First-principles data

With HSE06, we obtain for Ga2TeSe (R3m, No. 160) a calculated smallest direct gap of 0.97 eV. When GaTe0.5Se0.5 (alloy, monoclinic, C2/m) is measured, the band gap is 1.8 eV (nanostructure, photoluminescence).
Calculations on rock-salt TiC (Fm-3m, No. 225) with r2SCAN yield an electron-phonon-coupling-weighted log-average phonon energy of 49.7 meV and a twice the first moment of the Eliashberg function α²F(ω) in r2SCAN of 688 meV².
With r2SCAN, we obtain for the (120) facet of CuAlS2 (Pna2_1, No. 33) an E_surf of 0.63 J/m2.
With HSE06+D3, we obtain for BF3 (R-3c) a mean atomic volume of 14.6 A^3/atom. Experiment gives BF3 (P-1) a volume of 14.54 Å³/atom (diffraction).
With HSE06, we obtain for ZnGeClF3 (P2_13, No. 198) a mean atomic volume of 23.4 A^3/atom.
With the Bethe-Salpeter equation for an X-ray absorption spectrum (on r2SCAN's bands), we obtain for NF3 (R3m, No. 160) a X-ray absorption cross section at the first maximum of the nitrogen K edge from the Bethe–Salpeter equation of 24.6 Mb.
With r2SCAN, we obtain for RbZnAlAs2 (I-4m2, No. 119) a density of 4.40 g/cm3 and a cohesive energy (E_coh) of 2.94 eV per atom.
Calculations on TaMoN (P4/nmm) with PBEsol yield a magnetization M of 0.00 μB/atom.
With HSE06, we obtain for Be6Al6C3Se5S4 (P-4m2) a calculated smallest direct gap of 2.71 eV.
Calculations on Cs6TlGaSb4 (P2_1/m, No. 11) with r2SCAN yield a magnetization M of 0.00 μB/atom.
Calculations on RaPbGe (Pnma, No. 62) with HSE06 yield a calculated smallest direct gap of 0.78 eV.
With Boltzmann equation in PET-OMat, on a structure that the potential relaxed and DFT didn't, we obtain for TiVO4 (P21/m) (temperature: 300) an off-diagonal fraction κOD/κL at 300 K (phonon Boltzmann transport, MLFF) of 16.93 %, a proportion of heat-carrying phonon scattering due to 4-phonon interactions at 300 K (Peierls-Boltzmann equation, machine-learning force field) of 10.6 %, a mean free path above which phonons carry half of the heat at 300 K (Boltzmann transport, machine-learned potential) of 15.1 nm, a κ_lat (a axis, 300 K, MLIP-BTE) of 3.11 W/mK, a κL along b at 300 K (BTE, MLIP) of 6.18 W/mK and a κL,c(300 K) from MLIP + phonon BTE of 3.10 W/mK.